Computed values

Compound; Symmetry; experiment; Theory; Remark; Volume [Å^3/atom]
M-yttrium tantalate; -; YTaO4 (P2/c): volume = 12.25 Å³/atom (diffraction); HSE06; -; 12.2
ordered Cs0.5Rb0.5CaH3; Fm-3m, No. 225; -; LDA; -; 17.5
Mn-Fe-Ni-Ga compound MnFeNiGa; F-43m, No. 216; -; HISS; doubtful; 13.1
Mg-Zr-Pd-In compound MgZrPdIn; F-43m, No. 216; -; PBEsol; -; 18.9
palladium silicide; Fm-3m, No. 225; Pd2Si (P-62m): volume = 13.94 Å³/atom (diffraction); r²SCAN; -; 15.3
BaGe7As6P6; P-1; -; r²SCAN; -; 23.2
cadmium selenate; Pmn21, No. 31; -; MACE-MPA-0+D3(BJ) (machine-learned potential); -; 13.7
sodium strontium tantalum oxide (NaSr4Ta3O12); Im-3m, No. 229; -; r2SCAN+rVV10; -; 13.3
Ti-Pt-Cu-Ag compound Ti2Pt6CuAg3; Cm, No. 8; -; HSE06; -; 15.3
La2Co3RhPt6; C2/m; -; PBEsol; not the ground state; 16.9
Ti6C3O2; C2/m, No. 12; -; PBEsol; -; 10.6
gold; Fm-3m, No. 225; volume = 16.96 Å³/atom (diffraction); PBEsol; -; 17.0
cubic BiAuCa; -; volume = 26.80 Å³/atom (diffraction); r2SCAN+SOC; -; 27.5
W-Cu-Pt-Ni compound WCu5PtNi; I4mm, No. 107; -; EAM (force field); doubtful: it relaxed to a cell whose proportions differ from the given one's by over 8%; 12.5
sodium molybdenum fluoride (NaMoF6); Fm-3m, No. 225; volume = 17.19 Å³/atom (diffraction); PBEsol; -; 18.2
Ir2GeB2; I4/mmm, No. 139; -; r²SCAN; -; 11.7
ordered ZrNbTa2Si1.5Ge0.5; I4mm, No. 107; -; r²SCAN; -; 17.5
Sr-Ir compound SrIr; Pnma, No. 62; -; PET-OMat-S (machine-learned potential); -; 28.4
monoclinic HfO2; P21/c; volume = 11.53 Å³/atom (diffraction); HSE06; -; 11.6
ε-Fe3Ge; -; volume = 12.21 Å³/atom (diffraction); PBEsol; -; 11.5
zirconium iridium silicide (ZrIr2Si); Cmcm, No. 63; -; PBEsol; -; 15.3
Ti3VO8; C222; -; CHGNet 0.3.0 (machine-learned potential); -; 11.7
3R-TaS2; R3m; TaS2 (Fmm2): volume = 35.06 Å³/atom (diffraction); rev-vdW-DF2; -; 19.3
Sr2ZrTaO6; Fm-3m; -; r2SCAN+D3(BJ)-ATM; -; 13.6